When Y2C electride is calculated with PET-OMAD-S (machine-learned potential), the mean atomic volume is 22.2 Å³/atom. When it is measured, the volume is 22.71 Å³/atom (diffraction).
When YHfSb in I4/mmm, tetragonal is calculated with WC, the mean atomic volume is 24.3 Å³/atom.